Computed values

Ga2AlP2As in P3m1, -3.6% biaxial strain in the (0001) plane by GGA-PBE → calculated band gap 0.91 eV
CsSnI2Br perovskite in No. 123, under uniaxial strain of -1.5% in the [100] direction by GGA-PBEsol → calculated band gap 0.00 eV; vs expt.: unstrained CsSnI2Br (phase not stated): optical gap 1.37 eV (Tauc plot)
YIn2AlN4 in No. 139 by r²SCAN → calculated band gap 0.69 eV
InScN2 in No. 8 by GW (G0W0@PBEsol) → calculated band gap 2.27 eV
WSSe in No. 187, (0001) biaxial strain, ε = +2.4% by PBE+D3(BJ) → calculated band gap 0.00 eV; vs expt.: WSSe (P3m1): optical gap 1.89 eV (film, 1 layer, 4 K, reflectance contrast and photoluminescence)
GaAl3B2As6 in No. 8 by rSCAN → calculated band gap 0.58 eV
TaNbC2 in C2/m, R-3m order by GGA-PBEsol → calculated band gap 0.00 eV
In3GaSe4 in No. 156, under uniaxial strain of -1.2% in the [1-100] direction by HSE06@PBE → calculated band gap 1.04 eV
TiTaRuCo in Pmmm by r²SCAN → calculated band gap 0.00 eV
NaInS2 in R-3m, +3% biaxial strain in the (0001) plane, other dimensions held by HSE06@PBE → calculated band gap 2.65 eV; vs expt.: unstrained NaInS2 (R-3m): band gap 2.3 eV
Li2TaNbO6 in No. 148, under uniaxial strain of +3% in the [0001] direction by HSE06@PBE → calculated band gap 4.63 eV
Zr4Al2SbP in Pm, -1.5% biaxial strain in the (001) plane by GGA-PBE → calculated band gap 0.00 eV
RuSe2 in Pa-3 by LDA (VWN) → calculated band gap 0.19 eV; vs expt.: band gap 0.9 eV
VSe in Cmcm by mBJ → calculated band gap 0.99 eV
wurtzite AlP in No. 186, at 4 gigapascals by B3PW91 → calculated band gap 3.26 eV; vs expt.: AlP (zincblende, F-43m) at ambient pressure: band gap 2.43 eV (300 K, indirect)
In5Sn in R32, +2% biaxial strain in the (0001) plane by r2SCAN+rVV10+SOC → calculated band gap 0.00 eV